DFT results

HSE06@PBE run on SnGeSSe(112̄0) slab in No. 160, d_slab = 8.0 Å finished: electron affinity = 3.7 eV
PET-OMat-S (machine-learned potential) run on L10 NiPd in No. 123 (remark: without LO-TO splitting) finished: highest zone-center phonon = 238 cm-1
PBEsol run on Ge3Si3N8 in P-6, Ga substituting for Ge, 1 in 6 (remark: doubtful) finished: net spin moment of the cell = 0.434 μB, largest spin moment on one atom = 0.089 μB
PBE run on Sn3Ge2Si in P3m1 finished: volume = 30 Å³/atom
revPBE+D3(BJ) run on InAlN₂ in No. 156, Cd substituting for In (Cd_In), 1 in every 9, with +1.5% equibiaxial strain parallel to (0001) in the ordered crystal's frame (remark: doubtful: the moment doesn't fit the electron count, so bands are partly filled on this k-mesh) finished: calculated widest gap near the Fermi level = 0.830 eV, calculated gap between filled and empty levels = 0.000 eV [measured: Al0.5In0.5N (alloy, wurtzite, P63mc): optical gap = 2.56 eV (film, sputtered on sapphire, degenerate n-type 10^20-10^21 cm-3, Burstein-Moss shifted)]
revTPSS run on Sb₂Ge₃O₉, freestanding sheet finished: electron affinity = 2.1 eV
PBEsol run on Ni₂SiO₄ in No. 227, Sb substituting for Si (Sb_Si), 1-in-4 replacement finished: lattice constant a = 8.164 Å, mean distance from the doped site to its 4 nearest neighbours = 1.997 Å, change in volume per atom = 5.420 %
HSE06@PBE run on In₄Se₃S in No. 8, freestanding sheet, 1L finished: calculated smallest direct gap = 2.448 eV
r2SCAN run on MgZn₄S₅(112̄0) slab in No. 160, d_slab = 5.8 Å finished: surface energy = 0.6 J/m2
r2SCAN+SOC run on TaSiC₂, (112̄0) surface slab, approximately 10 Å thick, indexed in the ordered unit cell, with Hf on the outermost Ta sites finished: work function = 3.0 eV
PBE run on PbFCl-type BaFI(100) slab, d_slab = 6.9 Å finished: surface energy = 0.4 J/m2
LDA run on GaAlN₂(112̄0) slab in No. 160, d_slab = 6.3 Å finished: electron affinity = 4.0 eV
r2SCAN run on TaVNb₂O₁₀ in No. 1 finished: electron effective mass = 1.66 m_e
HSE06 run on CuPt-ordered InGaAs₂(112̄0) slab in No. 160, d_slab = 6.2 Å finished: calculated smallest direct gap = 1.260 eV [measured: Ga0.5In0.5As (alloy, F-43m): band gap = 0.72 eV (polycrystal, 300 K, direct, n = 5e16 to 2.5e18 cm-3, photoconductivity)]
PBEsol run on Ga₃Al₂As₃Sb₂(112̄0) slab in No. 160, d_slab = 8.3 Å finished: calculated band gap = 0.8 eV
PBE+D3(BJ) run on W₂SeS₃ in No. 8 finished: calculated band gap = 0.9 eV
PBEsol run on wurtzite InSb in P63mc, (10-10) surface, 15.9 Å film finished: ionization potential = 4.5 eV [measured: InSb (F-43m): ionisation energy = 4.77 eV]
PBEsol run on 3R-CuAlO₂ finished: volume = 10 Å³/atom [measured: volume = 10.04 Å³/atom (diffraction)]
HSE06@PBE run on cubic LiI(110) slab, d_slab = 4.3 Å finished: calculated smallest direct gap = 4.791 eV [measured: bulk LiI (Fm-3m): band gap = 5.9 eV]
rVV10 run on MoSeTe in No. 186, freestanding sheet, 4 monolayers (remark: doubtful) finished: work function = 3.6 eV
PBEsol run on ScPb₂TaO₆ in No. 38, neutral Pb monovacancy (V_Pb), cell size N_atoms = 30 finished: mean outward shift of the defect site's first shell of neighbours = 0.240 Å, largest shift of a host atom = 0.648 Å
r2SCAN run on Ti2GeO6 in C222 finished: mean distance from Ge to its 4 nearest neighbours = 1.739 Å
PBE run on CdAl₇ in No. 10 finished: lattice constant a = 4.964 Å, lattice constant b = 2.907 Å, lattice constant c = 9.895 Å, β of the conventional cell = 102.1 °
LDA run on TiPtSi in I-4m2, neutral Pt-on-Ti antisite, under -0.8% of biaxial strain in the (001) plane (on the ordered crystal's own axes), 24-atom cell, from the pure elements (remark: doubtful: it includes the strain energy of another functional's geometry) finished: formation energy = 4.0 eV